Simulation summary

K₂SBr₅Cl (I4mm, tetragonal); WC (remark: doubtful); hole eff. mass (directional harmonic avg.): 0.916 mₑ
AuAl (I4/mcm, tetragonal), (110) surface plane, 12.3 Å thick film; r²SCAN; calculated Eg: 0.00 eV; vs experiment: bulk AuAl (monoclinic B31, P21/m): band gap = 0 eV (metallic, no gap)
AgCu2Al5 (Cm); r²SCAN; lattice parameter a: 8.957 angstrom; cell length b: 2.830 angstrom; c-axis lattice parameter: 9.467 angstrom
Y₂Ir₃Ga (P6₃/mmc, hexagonal), (101̄0) surface plane, 4.7 Å thick film; r²SCAN; electron work function: 3.36 eV
Ge₃C₂ (I4̄m2, tetragonal), V_{Ge}[0] (site 4 of 4), supercell of 50 atoms; LDA; electronic density of states near the Fermi level (within about 0.4 eV): 0.007 states/eV per atom
Ta₂CrSe₄Te₂ (P3m1, trigonal), In_{Ta} (site 1 of 2), 1 in every 8 substituted; r²SCAN+rVV10 (remark: doubtful: the cells may be in different spin or electronic states, so their differences needn't come from the stated change); electronic density of states near the Fermi level (within about 0.4 eV): 0.413 states/eV per atom; spin polarization near EF: 14.42 %; total spin moment ms of the cell: 6.663 μ_B
SrIr₂Si₂ (P4/nmm, tetragonal), (100) surface plane, 8.3 Å thick film; r²SCAN; average distance from each atom to its closest neighbor: 2.542 angstrom; distance between the top and bottom atomic planes of the slab: 6.619 angstrom; minimum interatomic distance: 2.352 angstrom
yttrium vanadate (YVO₄) (Cmcm, orthorhombic); PBEsol; calculated max. energy gap near EF: 3.274 eV; calculated E_gap (HOMO-LUMO): 3.274 eV; vs experiment: YVO4 (zircon, I41/amd): band gap = 3.8 eV (single crystal, optical absorption and reflectance)